Calculated properties

Br3HSi in P63, under an applied pressure of 2 GPa | rVV10 | calculated direct band gap: 3.966 eV
CaZrIrAl in F-43m | mTASK | calculated direct band gap: 1.803 eV
AuCdS2Tl in P2/c, constrained to the TlAgCdS2 lattice | DFT-HSE06 | calculated direct band gap: 2.316 eV
Cl2HgPb2Se2 in C2/m, constrained to the Pb2HgS2Cl2 lattice | DFT-HSE06 | calculated direct band gap: 2.615 eV
rock-salt FRb in Fm-3m, uniaxial [110] strain of +2% | HSEsol | calculated direct band gap: 7.707 eV [measured: unstrained FRb (Fm-3m): band gap = 10.3 eV]
BiGa2O8Ta in Cmmm, under an applied pressure of 6 GPa | B3LYP | calculated direct band gap: 2.200 eV
orthorhombic GeN2Zn, [001] axis strained by +2%, remaining dimensions unchanged | HLE17 | calculated direct band gap: 2.290 eV [measured: unstrained GeN2Zn (Pna21): band gap = 3.2 eV]
MgPb3Se4 in I4/mmm | LAK | calculated direct band gap: 1.173 eV
AuCl3 in P21/c, uniaxial [100] strain of -1.5% | GW (G0W0 from r2SCAN) | calculated direct band gap: 3.652 eV
In3Al2P3As2 in R3m, at 4 GPa | HLE17 | calculated direct band gap: 1.260 eV
BiO3Sc in Cc, under an applied pressure of 5 GPa | DFT-PBEsol | calculated direct band gap: 2.609 eV
InGaZnO4 in R3m, +3% biaxial strain in the (11-20) plane | r2SCAN+D4 | calculated direct band gap: 1.447 eV [measured: unstrained InGaZnO4 (R-3m): band gap = 3.5 eV (single crystal)]